Computed values

Crystal  Symmetry  Case  Functional  Longitudinal sound velocity vl (polycrystalline) [km s⁻¹]  Polycrystalline transverse sound velocity [km s⁻¹]  Debye temperature from elastic constants [K]  expt.
BeZnS2  P-4m2  under uniaxial strain of -3.6% in the [001] direction  DFT-PBEsol  6.613  3.623  473.7  -
ZnSiN2  R3m  +3% (11-20) biaxial strain  DFT-PBEsol  7.509  4.390  654.1  -
AlBN2  R3m  -1% (11-20) biaxial strain  DFT-PBEsol  11.61  6.483  1070  -
sphalerite ZnSe  -  -  DFT-PBEsol  4.418  2.332  275.4  longitudinal speed of sound 4.37 km/s, transverse speed of sound 2.46 km/s, Debye temperature 271 K (calorimetric, low-temperature heat capacity)
rock-salt BaS  Fm-3m  -  DFT-PBEsol  4.298  2.432  253.9  -
Rb3KH4  Pm-3m  -  DFT-PBEsol  3.222  1.961  220.2  -
zinc-blende ZnS  F-43m  -  PET-OMAD-S (machine-learned potential)  5.344  2.814  349.7  longitudinal speed of sound 5.4 km/s (from the elastic moduli and density), transverse speed of sound 2.78 km/s (from the shear modulus and density), Debye temperature 352 K (sphalerite, 77 K)
Tc  Fm-3m  -  SevenNet-l3i5 (machine-learned potential)  5.742  2.201  303.7  Tc (A3, P63/mmc): Debye temperature 411 K; Tc (hcp, P63/mmc): longitudinal speed of sound 6220 m/s, or 6.22 km/s (polycrystal, 298 K), transverse speed of sound 3270 m/s (polycrystal, 298 K)
zinc-blende InAs  F-43m  at p = 3 GPa  DFT-PBEsol  4.234  2.118  236.1  InAs (F-43m) at ambient pressure: longitudinal speed of sound 4.28 km/s, transverse speed of sound 2.35 km/s; InAs (sphalerite, F-43m) at ambient pressure: Debye temperature 249 K
antiperovskite Sr3NSb  -  +1.6% (111) biaxial strain  DFT-PBEsol  4.521  2.864  310.1  -
Heusler ZrNi2In  -  -  PET-OMAD-S (machine-learned potential)  4.941  2.482  335.1  -
CuPt-ordered GaAlAs2  R3m  -  DFT-PBEsol  5.286  3.029  353.4  -
Ti3Pt  Pm-3n  -  PET-OMAD-S (machine-learned potential)  5.242  2.857  381.0  -
NaI  Fm-3m  -  DFT-PBEsol  2.779  1.553  160.6  longitudinal speed of sound 2.731 km/s (NaCl structure, polycrystal, derived from elastic constants and density, VRH average), transverse speed of sound 1.518 km/s (NaCl structure, polycrystal, derived from elastic constants and density, VRH average), Debye temperature 164 K (cubic, single crystal)
L12 LaPd3  Pm-3m  -  PET-OMAD-S (machine-learned potential)  5.987  3.254  415.5  -
YPd2Sn  Fm-3m  -  PET-OMAD-S (machine-learned potential)  4.031  1.704  216.1  Debye temperature 210 K (cubic L21 Heusler, ceramic, calorimetric, relaxation calorimetry)
HfNb3C4  Pm-3m  -  DFT-PBEsol  7.956  4.786  702.9  -
half-Heusler YPtSb  -  -  PET-OMAD-S (machine-learned potential)  4.248  2.329  270.9  longitudinal speed of sound 4.409 km/s (polycrystal, 92.4% dense, ultrasonic pulse echo), transverse speed of sound 2.512 km/s (polycrystal, 92.4% dense, ultrasonic pulse echo), Debye temperature 283 K (polycrystal, 92.4% dense, from elastic constants, from ultrasonic pulse-echo speeds of sound)
Cu3Au-type Cu3Pd  -  -  DFT-PBEsol  5.015  2.389  347.4  Cu3Pd (Fm-3m): Debye temperature 323 K (calorimetric, disordered)
Ni3Si  Pm-3m  -  DFT-PBEsol  6.961  3.799  578.4  -
NbO  Pm-3m  at p = 3 GPa  PET-OMAD-S (machine-learned potential)  7.438  4.034  583.1  NbO (ordered defect NaCl, Pm-3m) at ambient pressure: Debye temperature 657 K (calorimetric, extrapolated to 0 K)
zinc-blende ZnO  -  -3% (111) biaxial strain  DFT-PBEsol  5.983  2.428  363.8  unstrained ZnO (hexagonal, point group 6mm, P63mc): longitudinal speed of sound 6400 m/s (single crystal, extensional mode); unstrained ZnO (wurtzite, P63mc): transverse speed of sound 2.945 km/s; unstrained ZnO (zincite, P63mc): Debye temperature 410 K (from elastic constants)
B2 VRu  Pm-3m  -  DFT-PBEsol  6.395  3.032  430.9  -
wurtzite AlN  -  under uniaxial strain of -1.2% in the [1-100] direction  DFT-PBEsol  10.59  6.053  916.8  unstrained AlN (P63mc): transverse speed of sound 6.27 km/s (typical polycrystalline ceramic, density 3.23 g/cm3); unstrained AlN (hexagonal, P63mc): Debye temperature 950 K (from elastic constants, from polycrystalline elastic constants); unstrained AlN (wurtzite, P63mc): longitudinal speed of sound 10127 m/s
Sr4TeS3  Pm-3m  -  DFT (LDA)  4.726  2.763  299.8  -
rock-salt CsF  Fm-3m  -  DFT-PBEsol  2.916  1.515  169.5  Debye temperature 245 K
LiPN2  I-42d  under uniaxial strain of +2% in the [100] direction  DFT-PBEsol  9.472  5.776  900.2  -
RuPtAgGa  F-43m  -  PET-OMAD-S (machine-learned potential)  4.402  1.872  257.6  -
TaV2B6  R-3m  -  DFT-PBEsol  8.855  5.454  887.8  -
K2Te  Fm-3m  -  DFT-PBEsol  3.033  1.650  154.9  -
rock-salt ZrC  Fm-3m  at 4 GPa  PET-OMAD-S (machine-learned potential)  7.838  4.583  652.0  ZrC (Fm-3m) at ambient pressure: longitudinal speed of sound 8.24 km/s (298 K), Debye temperature 699 K (experimental value quoted from Chang)
TaW7  Im-3m  -  EAM (force field)  5.054  2.755  362.7  -